Task: estimate the vdW-DF3-opt1 result for L12 SnPd3 (biaxial ε_∥ = +2%, (110) plane) (remark: without LO-TO splitting).
Answer: maximum zone-center phonon frequency (no LO-TO splitting) 212 1/cm

Q: What does SevenNet-0 (machine-learned potential) give for FeAs2 (Pnnm) (remark: without LO-TO splitting)?
A: The maximum zone-center phonon frequency (no LO-TO splitting) is 250 1/cm.

Task: estimate the PET-OMat-S (machine-learned potential) result for Ca2InSn (P4/mmm) (remark: without LO-TO splitting).
Answer: maximum zone-center phonon frequency (no LO-TO splitting) 198 1/cm

Q: What does r2SCAN+rVV10 give for ordered SnMoS0.5Se3.5 (P3m1) (remark: without LO-TO splitting)?
A: The maximum zone-center phonon frequency (no LO-TO splitting) is 381 1/cm.

Q: What does DFT (r2SCAN) give for ordered BaSr0.5Ca0.5Sb (P-4m2) (remark: without LO-TO splitting)?
A: The maximum zone-center phonon frequency (no LO-TO splitting) is 171 1/cm.

Q: What does DFT (r2SCAN) give for TiCuAl2 (P4/mmm) (remark: without LO-TO splitting)?
A: The maximum zone-center phonon frequency (no LO-TO splitting) is 387 1/cm.

Q: What does hybrid DFT (HSE06) give for NaMgAsO4 (I-4) (at 20 GPa) (remark: without LO-TO splitting)?
A: The maximum zone-center phonon frequency (no LO-TO splitting) is 924 1/cm.

Task: estimate the DFT (PBEsol) result for SnInAlSrO6 (R3) (biaxial ε_∥ = -2%, (11-20) plane) (remark: without LO-TO splitting).
Answer: maximum zone-center phonon frequency (no LO-TO splitting) 601 1/cm

Q: What does DFT (PBEsol) give for intermetallic Hf3Pt2Au (P4/mmm) (remark: without LO-TO splitting)?
A: The maximum zone-center phonon frequency (no LO-TO splitting) is 145 1/cm.

Task: estimate the DFT (PBEsol) result for YInS2 (yttrium indium sulfide) (R-3m) (in the unit cell of ScInS2) (remark: without LO-TO splitting).
Answer: maximum zone-center phonon frequency (no LO-TO splitting) 282 1/cm

Q: What does DFT (PBEsol) give for CsAg2RhF6 (cesium silver rhodium fluoride) (R-3) (-0.8% [11-20] uniaxial strain) (remark: without LO-TO splitting)?
A: The maximum zone-center phonon frequency (no LO-TO splitting) is 499 1/cm.

Q: What does vdW-DF3-opt2 give for 1T-platinum disulphide (P-3m1) (remark: doubtful: it relaxed to a cell whose proportions differ from the given one's by over 8%; without LO-TO splitting)?
A: The maximum zone-center phonon frequency (no LO-TO splitting) is 327 1/cm.
Measurements on PtS2 (P-3m1) find a highest zone-centre phonon of 343 cm⁻¹ (film, Raman).

Q: What does DFT (PBEsol) give for intermetallic NbIr2Cu (I4/mmm) (remark: without LO-TO splitting)?
A: The maximum zone-center phonon frequency (no LO-TO splitting) is 215 1/cm.

Task: estimate the hybrid DFT (HSE06) result for RuPtO4 (Cmmm) (at 2 GPa) (remark: without LO-TO splitting).
Answer: maximum zone-center phonon frequency (no LO-TO splitting) 786 1/cm

Task: estimate the DFT (PBEsol) result for Ba2Ni2In (R-3m) (remark: without LO-TO splitting).
Answer: maximum zone-center phonon frequency (no LO-TO splitting) 217 1/cm

Task: estimate the DFT (PBEsol) result for tetragonal lead(II) titanate (under +4.5% shear between [110] and [001]) (remark: doubtful: it relaxed to a cell whose proportions differ from the given one's by over 8%; without LO-TO splitting).
Answer: maximum zone-center phonon frequency (no LO-TO splitting) 678 1/cm
When unstrained PbTiO3 (tetragonal perovskite, P4mm) is measured, the highest zone-centre phonon is 626.8 cm⁻¹ (ceramic, 300 K, unpolarised Raman).

Task: estimate the DFT (PBEsol) result for wurtzite magnesium selenide (P63mc) ((0001)-plane biaxial strain: +2%, cell clamped out of plane) (remark: without LO-TO splitting).
Answer: maximum zone-center phonon frequency (no LO-TO splitting) 272 1/cm

Q: What does PET-OMAD-S+D3(BJ) (machine-learned potential) give for La4Ba2SO7 (R3m) (biaxial ε_∥ = +4.5%, (0001) plane) (remark: without LO-TO splitting)?
A: The maximum zone-center phonon frequency (no LO-TO splitting) is 453 1/cm.

Task: estimate the DFT (r2SCAN) result for Cs2AgRhCl6 (cesium silver rhodium chloride) (P-3m1) (biaxial ε_∥ = +2%, (10-10) plane) (remark: without LO-TO splitting).
Answer: maximum zone-center phonon frequency (no LO-TO splitting) 299 1/cm

Task: estimate the DFT (PBEsol) result for intermetallic NbMoPd (P4/nmm) (biaxial ε_∥ = -2%, (001) plane) (remark: without LO-TO splitting).
Answer: maximum zone-center phonon frequency (no LO-TO splitting) 277 1/cm

Task: estimate the MACE-MPA-0 (machine-learned potential) result for ordered In0.5Ga0.5Te (I4/mcm) (under uniaxial strain of -1.5% in the [100] direction, other dimensions fixed) (remark: without LO-TO splitting).
Answer: maximum zone-center phonon frequency (no LO-TO splitting) 210 1/cm

Q: What does DFT (PBEsol) give for intermetallic Ta8Au (I4/mmm) (remark: without LO-TO splitting)?
A: The maximum zone-center phonon frequency (no LO-TO splitting) is 182 1/cm.

Task: estimate the DFT (PBEsol) result for intermetallic MgScPdIn (F-43m) (remark: without LO-TO splitting).
Answer: maximum zone-center phonon frequency (no LO-TO splitting) 242 1/cm

Q: What does DFT (PBEsol) give for Cu3PSe4 (P-43m) (remark: without LO-TO splitting)?
A: The maximum zone-center phonon frequency (no LO-TO splitting) is 308 1/cm.